{"compound": "(10-11)-oriented ordered ScSe0.8S0.2 surface", "space_group": "No. 166", "method": "DFT (r2SCAN)", "specific surface energy [J m⁻²]": 0.87}
{"compound": "AlSe", "space_group": "No. 194", "method": "r²SCAN+rVV10", "total magnetic moment per atom [Bohr magnetons per atom]": 0.00}
{"compound": "Bi2La2Ca", "space_group": "No. 139", "method": "DFT (r2SCAN)", "ρ [g cm⁻³]": 6.94, "formation energy ΔEcp relative to the most competing phases [meV atom⁻¹]": 35, "atomization energy per atom [eV/atom]": 3.95, "N(EF) [per eV per atom]": 0.56}
{"compound": "Hf2ScN3", "space_group": "No. 164", "method": "DFT (r2SCAN)", "ρ [g cm⁻³]": 10.68, "formation energy ΔEcp relative to the most competing phases [meV atom⁻¹]": 11, "atomization energy per atom [eV/atom]": 7.22, "N(EF) [per eV per atom]": 0.24}
{"compound": "AgTbOSe", "space_group": "No. 129", "method": "hybrid DFT (HSE06)", "remark": "4f levels left out", "calculated energy band gap [eV]": 1.98}
{"compound": "Y3Si2", "space_group": "No. 127", "method": "optB86b-vdW", "mean atomic volume [Å3/atom]": 23.4}
{"compound": "Cu2NiO3", "space_group": "I4/mmm", "method": "DFT (r2SCAN)", "K0 [GPa]": 141}
{"compound": "GeMoO4", "space_group": "No. 65", "system": "temperature: 300", "method": "Boltzmann equation in the hybrid HSE06", "remark": "without scattering by spins", "orientation-averaged phonon thermal conductivity at 300 K calculated with the HSE06 hybrid functional [W m⁻¹ K⁻¹]": 19.4, "smallest eigenvalue of κ_lat (HSE06, phonon BTE, T = 300 K) [W m⁻¹ K⁻¹]": 15.59, "max-to-min anisotropy ratio of the phonon thermal conductivity at 300 K from HSE06 BTE calculations": 1.53}
{"compound": "Cu2HgSiSeS3", "space_group": "Cm", "method": "HSEsol", "mean atomic volume [Å3/atom]": 19.6}
{"compound": "MoTi5N6", "space_group": "No. 12", "method": "r²SCAN+DMFT at 600 K with no U on the anions", "DMFT optical spectral weight below 0.5 eV relative to band theory [%]": 77, "daylight transmittance at a film thickness of 10 nm from dynamical mean-field theory [%]": 46.4, "solar absorptivity of the planar metal surface from dynamical mean-field theory [%]": 32, "DMFT-calculated linear absorption coefficient for 633 nm light [per μm]": 74.5, "DMFT reflectance at 633 nm [%]": 73, "energy gap of the paramagnetic phase in the DMFT optical-response calculation [eV]": 0.0}
{"compound": "rutile PdF2", "method": "hybrid DFT (HSE06)", "mean atomic volume [Å3/atom]": 14.2, "measured": "volume 13.64 Å³/atom (diffraction)"}
{"compound": "HgLa3O", "space_group": "No. 74", "method": "r²SCAN+rVV10", "mean atomic volume [Å3/atom]": 25.4}
{"compound": "(110)-oriented Al2Ag10Ca surface", "space_group": "No. 71", "method": "DFT (r2SCAN)", "work function [eV]": 4.13}
{"compound": "(011)-oriented PdK2Se2 surface", "space_group": "No. 71", "method": "r²SCAN+rVV10", "ionization potential (IP) [eV]": 3.64}
{"compound": "Ba3MgTa2O9", "space_group": "P-3m1", "method": "DFT (r2SCAN)", "ΔHf [eV/atom]": -3.31}
{"compound": "LiCa2Nb3O10", "space_group": "P21/c", "method": "DFT (r2SCAN)", "total magnetic moment per atom [Bohr magnetons per atom]": 0.00}